First-principles data

r²SCAN+U predicts that tavorite LiMn(PO₄)(OH) has an electron effective mass of 2.10 mₑ.
r²SCAN gives SrCaIn₄O₈ (space group R3m) a G-modulus of 34.5 GPa, an E-modulus of 95.0 GPa, a negative ratio of transverse to axial strain of 0.38, a ρ of 5.78 g/cm^3, an incompressibility K of 128 GPa and an A^U of 0.88.
r²SCAN predicts that Sr₂Ag₅Ga₂ (space group P4/mmm) has a ρ × λ (worst axis) of 16.7 ×10⁻¹⁶ Ω m².
r²SCAN+rVV10 gives RbNaNpBr6 (space group P-31c) a magnetic moment of 0.33 Bohr magnetons per atom.
HSE06 predicts that Cs₂ThSnTe₄ (space group P2/m) has a calculated band gap of 1.34 eV.
r²SCAN+rVV10 gives C₂₀H₈N₂S₄ (space group P2₁/c) an atomic volume of 11.4 Å³/atom. In the lab, it shows a volume of 11.75 Å³/atom (173 K, diffraction).
r²SCAN+rVV10 shifted to the HSE06 gap gives Sc₃SBr₇ (space group P3m1) a direct absorption onset at α = 1 μm⁻¹ of 3.73 eV, a calculated blueshift of the absorption onset from the bandgap of 0.09 eV, a direct absorption onset at α = 10 μm⁻¹ of 4.23 eV, a direct absorption coefficient at 589 nm of 0.00 per μm and a theoretical maximum power conversion efficiency of a 0.5 μm thick solar cell from direct absorption of 0.5 %.
r²SCAN predicts that ScAu₂Al (space group P6₃/mmc) has an Al quadrupolar coupling magnitude of 13.9 MHz and an Al NQR frequency ν_NQR (highest line) of 4.17 MHz.
r²SCAN+rVV10 gives C₄H₁₁BBrF₄N (space group P2₁/m) an average C Bader charge of 0.22 e, an average H Bader charge of 0.11 e, an average B Bader charge of 2.52 e, an average N Bader charge of -1.04 e, an average Br Bader charge of -0.06 e and an average F Bader charge of -0.87 e.
HSE06 predicts that NaCr(SeO4)2 (space group C2/m) has a calculated smallest valence-to-conduction band separation at the same k-point of 4.63 eV.
r²SCAN predicts that Ag3IF3 (space group C2/m) has a number of 4d electrons per silver atom in filled states of 9.8, a centre of gravity of the occupied Ag 4d states with respect to the Fermi energy of -2.23 eV, a number of 5p electrons per iodine atom in filled states of 5.1, a centre of gravity of the occupied I 5p states with respect to the Fermi energy of -3.08 eV, a number of 2p electrons per fluorine atom in filled states of 5.7 and a centre of gravity of the occupied F 2p states with respect to the Fermi energy of -3.64 eV.
r²SCAN+rVV10 gives FrMnAs (space group P4/nmm) a valence-band hole effective mass within the ab plane of 0.61 mₑ.
r²SCAN+rVV10 shifted to the HSE06 gap predicts that Tl2TiI2Cl4 (space group I4/mmm) has an index of refraction at 589 nm for light polarized perpendicular to the c-axis of 2.65 and a refractive index along the c axis at 589 nm of 2.62.
r²SCAN predicts that TlSr₂Al₂F₁₁ (space group I4/mmm) has an average Tl Bader charge of 0.93 e, an average Sr Bader charge of 1.75 e, an average Al Bader charge of 2.63 e and an average F Bader charge of -0.88 e.
r²SCAN+rVV10 gives Ba₃Cu₂As₄ (space group C2/m) an interband part of Im ε(ω) at a photon energy of 0.5 eV of 19, an interband part of Im ε(ω) at a photon energy of 0.75 eV of 17, an interband part of Im ε(ω) at a photon energy of 1 eV of 17, an interband part of Im ε(ω) at a photon energy of 1.25 eV of 12, an interband part of Im ε(ω) at a photon energy of 1.5 eV of 11 and an interband part of Im ε(ω) at a photon energy of 2 eV of 13.
HSE06 gives Rb₄NaMn₃Br₁₂ (space group Im3̄m) a calculated E_g (one spin channel) of 4.59 eV.